According to a Pourbaix diagram (r2SCAN, with tabulated energies of ions and oxides), La3Rh4Ge4 (Immm) (pH: 0) has an energy above the Pourbaix hull at pH = 0 and E = 0.5 V of 2.37 eV atom⁻¹, a proportion of atoms other than O and H forming aqueous or gaseous species at 0.5 V and pH 0 of 64 % and a volume ratio of oxygen-containing solid products to the parent phase at pH 0 and 0.5 V of 0.0.